Simulation summary

- ThSi2-type YSi2 in I41/amd: r²SCAN+SOC V/N 19 Å3/atom [measured: YSi2 (P6/mmm): volume = 17.71 Å³/atom (diffraction)]
- FeTi2Ga2 in P4/mbm, #127, -1.5% biaxial strain parallel to (001): r2SCAN (remark: doubtful) V/N 15 Å3/atom
- Cs4PtO4 in C2/m, #12: PBEsol V/N 24 Å3/atom
- RbTlAu2I4 in I222: r2SCAN V/N 41 Å3/atom
- ZnGeO3 in R32, #155: HSE06 V/N 10 Å3/atom
- Y4P3 in R-3m, #166, at a pressure of 4 GPa: r2SCAN V/N 24 Å3/atom
- TiMo3Se6Te2 in Imm2, #44, +1.5% biaxial strain parallel to (010): r²SCAN+D3(BJ) V/N 22 Å3/atom
- Pt10InPb in Pmmm: HISS V/N 16 Å3/atom
- V2IrCo in R-3m, #166: PBEsol (remark: not the ground state) V/N 13 Å3/atom
- Ti4CdAu in Pmmn, #59: GAM V/N 18 Å3/atom
- BaTiO3 in P3m1, #156: PBEsol V/N 13 Å3/atom [measured: BaTiO3 (R3m): volume = 12.84 Å³/atom (diffraction)]
- HgCd3Se2Te2 in R3m, #160: PBEsol V/N 31 Å3/atom
- RuPd3Ni2Si3 in Amm2, #38: HSE06 V/N 13 Å3/atom
- SrZn5Te6 in C2/m, #12: PBEsol V/N 26 Å3/atom
- CaTlO3 in Pm-3m, #221: r2SCAN V/N 15 Å3/atom
- BiSe2 in Ibam: PBEsol V/N 27 Å3/atom
- RbCrVCl6 in P312, #149: PET-OMat-S (machine-learned potential) V/N 29 Å3/atom
- Mo4S7Te in P3m1, #156: rVV10 V/N 19 Å3/atom
- LaZnHfAs3 in P21/m, #11, under uniaxial strain of +1.2% in the [001] direction: PBEsol V/N 22 Å3/atom
- Be2Mg5ZnS8 in C2, #5: SG4 V/N 20 Å3/atom
- Sc5Ag4In in P4/mmm, #123, +0.75% biaxial strain parallel to (001): PBEsol V/N 20 Å3/atom
- VFe4AlSi2 in R3m, #160, R3m configuration, 50% heteroatomic pairs: MACE-MPA-0 (machine-learned potential) V/N 11 Å3/atom
- Ga4SiC4 in P63mc, #186: PBEsol V/N 12 Å3/atom
- Sc3Mn2Pd in P4/mmm: PBEsol V/N 16 Å3/atom